Computed values

lead zirconate titanate 50/50 [Pmm2], +0.8% biaxial strain in the (001) plane by GGA-PBEsol => computed band gap 2.27 eV
Bi2Te3-type indium sesquitelluride [R$\bar{3}$m], -1.2% biaxial strain in the (0001) plane by DFT-LDA => computed band gap 0.00 eV [lab value: unstrained In2Te3 (F-43m): band gap 1.0 eV (298 K)]
aktashite (Cu$_{6}$Hg$_{3}$As$_{4}$S$_{12}$), +1% uniaxial strain along [0001] by HSE06 hybrid DFT => computed band gap 1.16 eV
BiSbSeTe$_{2}$ [Cm] by HSE06@PBE (remark: doubtful: the gap is so narrow that the bands may be crossed or inverted) => computed band gap 0.03 eV
aluminium antimonide [R$\bar{3}$m], at 2 GPa by DFT-LDA => computed band gap 0.00 eV [lab value: AlSb (zincblende, F-43m) at ambient pressure: band gap 1.6 eV (0 K)]
Cs$_{2}$PbSnBr$_{6}$ [Fm$\bar{3}$m], +1.6% uniaxial strain along [001] by revTPSS => computed band gap 1.11 eV
CdSnS$_{3}$ [R32], +1.5% shear strain between [0001] and [11-20] by DFT-LDA => computed band gap 0.00 eV
YGa2AlO6 [Cm], on the lattice of InGa2AlO6 by GGA-PBEsol => computed band gap 3.16 eV
WMoS4 [P-6m2] by TPSS => computed band gap 0.88 eV [lab value: WMoS4 (alloy, P63/mmc): band gap 1.4 eV (photoluminescence at ambient conditions)]
Ga$_{2}$AlPAs$_{2}$ [I$\bar{4}$m2] by HSE06@PBE => computed band gap 1.84 eV
MgZnO$_{2}$ [P3m1], +1.6% uniaxial strain along [0001], other dimensions held by HSE06@PBE => computed band gap 3.39 eV [lab value: MgZnO2 (alloy, P63mc): band gap 4.5 eV (film)]
gallium monotelluride, nanosheet, on the lattice of GaSe by HSE06@PBE => computed band gap 1.40 eV
lanthanum scandium oxide [P3m1], at 16 GPa by DFT-LDA => computed band gap 3.63 eV [lab value: LaScO3 (Pnma) at ambient pressure: band gap 6.0 eV (onset of optical conductivity)]
CuFeRh2F12 [P-1] by HSEsol (remark: doubtful: the gap is so narrow that the bands may be crossed or inverted) => computed band gap 0.13 eV
BaCa$_{3}$ [Fm$\bar{3}$m], on the lattice of BaSr3 by PBE+SOC => computed band gap 0.00 eV
Ni$_{2}$MnIn [Fm$\bar{3}$m] by PW91 => computed band gap 0.00 eV